First-principles data

formula  space group  case  method  remark  result  measured
MgZnTe2  P-4m2  -  HSEsol  -  theoretical widest gap near the Fermi level 2.428 eV; theoretical gap between filled and empty levels 2.428 eV  -
HfC  P63mc  -  GGA-PBEsol  -  theoretical widest gap near the Fermi level 0.730 eV; theoretical gap between filled and empty levels 0.730 eV  -
Sc4InN5  R-3m  O substituting for N (site 3 of 3), 20% O  GGA-PBE  -  theoretical widest gap near the Fermi level 0.858 eV; theoretical gap between filled and empty levels 0.000 eV  -
HfSnSi₂O₈  I-4m2, tetragonal  neutral oxygen-site vacancy (V_O) (2-fold site), 36-atom simulation cell  HSE06@PBE  doubtful  theoretical widest gap near the Fermi level 1.901 eV  -
Cd₅ZnSSe₅  P3m1, trigonal  neutral antisite zinc on the selenium sublattice (Zn_Se) (site 2 of 5), 36-atom simulation cell  LDA  doubtful: the moment doesn't fit the electron count, so bands are partly filled on this k-mesh  theoretical widest gap near the Fermi level 0.305 eV; theoretical gap between filled and empty levels 0.000 eV  -
Al₄Se₃S  P3m1, trigonal  cadmium at the aluminum position (Cd_Al) (site 2 of 4), +3% biaxial strain in the (0001) plane, 1/16 doping  B3LYP  -  theoretical widest gap near the Fermi level 1.518 eV; theoretical gap between filled and empty levels 0.000 eV  -
9R-ZnS  R3m  neutral O interstitial, 24-atom cell  HSE06@PBE  -  theoretical widest gap near the Fermi level 3.171 eV; theoretical gap between filled and empty levels 3.171 eV  undoped ZnS (sphalerite, F-43m): band gap = 3.6 eV
HfZrSi2O8  I-4m2  neutral Si vacancy (site 2 of 2), 36-atom cell  HSEsol  -  theoretical widest gap near the Fermi level 3.522 eV; theoretical gap between filled and empty levels 0.283 eV; net spin moment of the cell 4 μB; largest spin moment on one atom 0.873 μB  -
α-trimagnesium diantimonide  -  neutral lithium interstitial (Liᵢ), 45-atom simulation cell  mBJ  -  theoretical widest gap near the Fermi level 0.650 eV; theoretical gap between filled and empty levels 0.000 eV  undoped Mg3Sb2 (hexagonal, P-3m1): band gap = 0.82 eV
Sc₄InAlN₆  Cm, monoclinic  cadmium at the scandium position (Cd_Sc) (site 4 of 4), 12.5% Cd substitution  r²SCAN  -  theoretical widest gap near the Fermi level 1.774 eV; theoretical gap between filled and empty levels 0.000 eV  -
Al2BAs3  P3m1  -  LDA  -  theoretical widest gap near the Fermi level 0.413 eV; theoretical gap between filled and empty levels 0.413 eV  -
In3PAs2  P3m1  -  HSE  -  theoretical widest gap near the Fermi level 0.755 eV; theoretical gap between filled and empty levels 0.755 eV  In3PAs2 (alloy, F-43m): band gap = 0.7 eV (0 K, transmission edge and photoluminescence)
elpasolite Cs₂NaInF₆  -  potassium at the sodium position (K_Na), on 1 of 4 sublattice sites  WC  -  theoretical widest gap near the Fermi level 5.270 eV; theoretical gap between filled and empty levels 5.270 eV  -
magnesium monoxide  -  neutral magnesium-site vacancy (V_Mg), 32-atom simulation cell  HSE  -  theoretical widest gap near the Fermi level 6.216 eV; theoretical gap between filled and empty levels 0.000 eV; net spin moment of the cell 1.982 μB; largest spin moment on one atom 0.199 μB  undoped MgO (Fm-3m): band gap = 7.8 eV (direct)
Ga2SeS  P-6m2  neutral S vacancy, 32-atom cell  HSE06@PBE  -  theoretical widest gap near the Fermi level 0.752 eV; theoretical gap between filled and empty levels 0.752 eV  -
Cd₂GeSiO₆  R3, rhombohedral  neutral antisite cadmium on the germanium sublattice (Cd_Ge), 40-atom simulation cell  r2SCAN+rVV10  -  theoretical widest gap near the Fermi level 1.840 eV; theoretical gap between filled and empty levels 0.686 eV  -